{"formula": "tetragonal GeS2", "sg": "I-42d", "xc": "TASK", "calculated direct band gap [eV]": 3.609}
{"formula": "NaCd2InSe2S2", "sg": "Fmm2", "xc": "HSE06 hybrid DFT", "calculated band gap [eV]": 2.19}
{"formula": "MgZnGeO4", "sg": "Imma", "xc": "AK13", "harmonic mean of the directional hole effective masses [m_0]": 1.110}
{"formula": "niobium gallium phosphide Nb2GaP", "sg": "R-3m", "xc": "DFT (PBEsol)", "V/N [Å3/atom]": 16.7}
{"formula": "lead tin sulfide Pb4SnS5", "sg": "R-3m", "case": "on the lattice of Pb4SnSe5", "xc": "HSE06 hybrid DFT", "calculated band gap [eV]": 0.98, "observed": "unstrained Pb0.8Sn0.2S (alloy, Pnma): band gap 1.22 eV (295 K, diffuse reflectance)"}
{"formula": "ZnBiO2I", "sg": "I4mm", "xc": "MACE-MPA-0 (machine-learned potential)", "min. optical phonon freq. at Γ (imag. as negative) [cm⁻¹]": 33.18}
{"formula": "SP2O6F2", "sg": "P-3", "xc": "SevenNet-l3i5+D3(BJ) (machine-learned potential)", "V/N [Å3/atom]": 12.7}
{"formula": "CaEuPdPtGe6", "sg": "Amm2", "xc": "HSE06 hybrid DFT", "calculated band gap [eV]": 0.00}
{"formula": "Zn7S2Se2Te3", "sg": "R3m", "xc": "Stillinger-Weber (force field)", "min. optical phonon freq. at Γ (imag. as negative) [cm⁻¹]": 30.78}
{"formula": "O1-NiO2", "sg": "P-3m1", "case": "+4.5% shear strain between [11-20] and [0001]", "xc": "HSE06+D3", "calculated band gap [eV]": 2.64}
{"formula": "Li2Al2SSe3", "sg": "C2", "xc": "rVV10+U", "calculated band gap [eV]": 2.96}
{"formula": "magnesium tantalum nitride Mg2TaN3", "sg": "C2/c", "xc": "r2SCAN meta-GGA", "harmonic mean of the directional hole effective masses [m_0]": 0.615}
{"formula": "palladium tin selenide Pd5SnSe2", "sg": "I4/mmm", "case": "+3% biaxial strain in the (001) plane", "xc": "rVV10", "remark": "doubtful", "energy relative to the unstrained structure [meV per atom]": 9.846}
{"formula": "Si2GeAl", "sg": "Cm", "xc": "r2SCAN meta-GGA", "avg. NN distance at the Al site (8 neighbors) [Å]": 2.761}
{"formula": "tin telluride SnTe2", "sg": "P63/mmc", "case": "on the lattice of TiTe2", "xc": "r²SCAN+rVV10", "min. optical phonon freq. at Γ (imag. as negative) [cm⁻¹]": 18.32}
{"formula": "intermetallic TaMoGa", "sg": "I4mm", "xc": "r2SCAN meta-GGA", "density of states within about 0.2 eV of the Fermi energy [states/eV per atom]": 0.310, "⟨vF⟩ [10⁵ m/s]": 3.717, "ħω_p (directional average) [eV]": 2.861, "unscreened plasma energy in the basal plane [eV]": 2.670, "unscreened plasma frequency along c [eV]": 3.209, "⟨ρλ⟩ (orientational average) [10⁻¹⁶ Ω m²]": 27.01}